Computed values

Pd3Se4 [Fd-3m, #227] (keeping the Mn3Se4 lattice) was studied in LDA, where its calculated E_g equals 0.00 eV. KBaP [F-43m, #216] was studied in LDA (remark: doubtful), where its reciprocal of the direction-averaged inverse hole effective mass equals 1.114 m_e. Within PET-OMat-S (machine-learned potential), Pt3In [I4/mmm, #139] is found to have a K_0 of 186 GPa. MoPd8 [I4/mmm, #139] (biaxial ε_∥ = +0.75%, (001) plane) was studied in r²SCAN-L (remark: doubtful: the average over energy may be far from the value at the Fermi level itself, and can even change the other way), where its electronic density of states near the Fermi level (within about 0.2 eV) equals 0.872 states/eV per atom. Within GW (G₀W₀@r²SCAN), C2H4N2S2 [P21/c, #14] is found to have a calculated E_g of 4.03 eV. Within OFR2, CeCoSi2 [Cmcm] is found to have an electronic density of states near the Fermi level (within about 0.2 eV) of 0.921 states/eV per atom. Within sX-LDA, Hf2PdAs4 [P-4m2, #115] is found to have a calculated E_g of 0.00 eV. C4H8N10O8 [P-1, #2] (under an applied pressure of 6 GPa) was studied in r²SCAN+D3(BJ), where its reciprocal of the direction-averaged inverse hole effective mass equals 3.009 m_e. Within r2SCAN, Ag2HfS2Se [C2/m, #12] (+2% strain along [010], no Poisson relaxation) is found to have a calculated minimum direct energy gap of 1.506 eV. Within r2SCAN, Ti3MoPd2 [P-3m1] (at 12 GPa) is found to have an electronic density of states near the Fermi level (within about 0.4 eV) of 0.900 states/eV per atom. CS2 [P42/mnm] (at 4 GPa) was studied in LDA, where its calculated minimum direct energy gap equals 2.001 eV. Within PBEsol, silver(I) dicyanamide [Pnma, #62] (biaxial ε_∥ = +2.4%, (100) plane) (remark: doubtful) is found to have a reciprocal of the direction-averaged inverse hole effective mass of 1.255 m_e. Within LDA, titanium(IV) sulfide [P42/mnm, #136] is found to have a formation energy from the elements of -1.37 eV atom⁻¹. Experiment gives TiS2 (P-3m1) a formation enthalpy of -407 kJ/mol, or -1.406 eV/atom (powder, thermochemical tables of Kubaschewski et al.). Cu2CdGeTe4 [I-4, #82] (biaxial ε_∥ = -3%, (001) plane) was studied in PBEsol, where its E_strain equals 10.58 meV atom⁻¹ and its average in-plane stress (tensile positive) equals -1.971 GPa. NbPt3 [Pm-3m] (-0.75% uniaxial strain along [001]) was studied in r2SCAN, where its mass density equals 17.98 g/cm^3, its mean distance to the closest neighbouring atom equals 2.803 Å, its shortest Nb–neighbor distance in the first coordination shell equals 2.803 Å, its distance from niobium to the furthest atom in its first coordination sphere equals 2.818 Å and its ⟨ε_⊥⟩ equals 0.289 %. Within B1WC, Cs5AuO2S [P4/mmm, #123] is found to have an energy at which optical absorption first reaches 10 per micrometre of 3.714 eV, a reflectivity at 589 nm of 9.243 %, a refractive index at 589 nm of 1.874, a k at 589 nm of 0.000, a refractive index at 193 nm of 1.749 and a k at 193 nm of 0.942. Within PET-OMat-S (machine-learned potential), CoNiSi2 [Pmc21, #26] (biaxial ε_∥ = -0.5%, (001) plane) is found to have an E_strain of 0.493 meV atom⁻¹ and an average in-plane stress (tensile positive) of -1.346 GPa. Within LDA, RuCoAg2Al6 [P3m1, #156] (biaxial ε_∥ = -1.2%, (10-10) plane) is found to have a calculated E_g of 0.00 eV. Within HSE06, ordered Mg0.25Cd0.5Hg0.25S [P3m1, #156] is found to have a mass density of 4.809 g/cm^3, a mean distance to the closest neighbouring atom of 2.515 Å, a lattice parameter along the a axis of 4.142 Å, a c-axis lattice parameter of 13.43 Å and an avg. NN distance at the S site (4 neighbors) of 2.531 Å. NiCu4Al2 [R-3m, #166] was studied in HSE06, where its cell volume per atom equals 12.6 A^3/atom. Al4Ti3O12 [R-3, #148] was studied in MACE-MPA-0 (machine-learned potential) (remark: without LO-TO splitting), where its top zone-centre optical mode equals 771 cm-1. Within HSE06, MgSiO3 post-perovskite [Cmcm] (-3% biaxial strain in the (001) plane, other dimensions held) is found to have a calculated minimum direct energy gap of 7.935 eV, a median optical transition energy of 16.52 eV, an E_strain of 29.64 meV atom⁻¹ and an average in-plane stress (tensile positive) of -20.49 GPa. In experiments on unstrained MgSiO3 (enstatite, Pbca), the band gap is 8.8 eV (300 K, normal-incidence specular reflectance). Sr2CoGe [R3m, #160] (keeping the Sr2IrGe lattice) was studied in r2SCAN, where its mean distance to the closest neighbouring atom equals 2.837 Å and its avg. NN distance at the Co site (3 neighbors) equals 2.478 Å. Within PET-OMat-S (machine-learned potential), SrAu4Bi4 [I4/m] is found to have a C44 of 2.97 GPa, an isotropic Poisson ratio (VRH) of 0.421, a longitudinal sound velocity v_l (polycrystalline) of 1.990 km/s, a polycrystalline shear wave velocity of 0.737 km/s and a Debye temperature (elastic) of 81.66 K. Within TASK, tungsten telluride [P-6m2, #187] (biaxial ε_∥ = -1.5%, (0001) plane) is found to have a calculated E_g of 1.26 eV. Experiment gives WTe2 (Pmn21) a band gap of 0.07 eV (nanostructure, 1 layer, micro-focus laser ARPES at 30-40 K). In3PAs2 [Imm2, #44] was studied in PBEsol, where its cell volume per atom equals 27.2 A^3/atom. AlSCl [R3m] was studied in r²SCAN+D3(BJ), where its arithmetic mean of the Voigt and Reuss shear moduli equals 16.87 GPa, its polycrystalline Young's modulus (Hill) equals 42.50 GPa, its C11 equals 98.70 GPa, its C12 equals 27.75 GPa and its C13 equals 7.28 GPa. GaNF [C2/m, #12] was studied in r²SCAN+rVV10, where its reciprocal of the direction-averaged inverse hole effective mass equals 2.235 m_e. Co6PtGe4 [P3m1] (+3% biaxial strain in the (0001) plane) was studied in PBEsol+SOC, where its electronic density of states near the Fermi level (within about 0.4 eV) equals 1.124 states/eV per atom, its maximum site-projected spin moment equals 1.414 Bohr magnetons and its maximum on-site orbital magnetic moment (absolute value) equals 0.108 Bohr magnetons. TiMo3S4Se4 [P3m1] was studied in GAM (remark: doubtful: it includes the strain energy of another functional's geometry), where its formation energy from the elements equals -0.41 eV atom⁻¹. Ti2TaAl3 [Cmmm, #65] (uniaxially strained by -2.4% along [100]) was studied in PBEsol, where its cell volume per atom equals 15.8 A^3/atom. Within HSE06, MgCd3O4 [Pmmm] (+1.5% biaxial strain in the (001) plane) is found to have a lattice parameter along the a axis of 3.291 Å, a b-axis length of 4.696 Å, a c-axis lattice parameter of 6.489 Å, a mass density of 7.047 g/cm^3, a mean distance to the closest neighbouring atom of 2.269 Å and a shortest Cd–neighbor distance in the first coordination shell of 2.287 Å.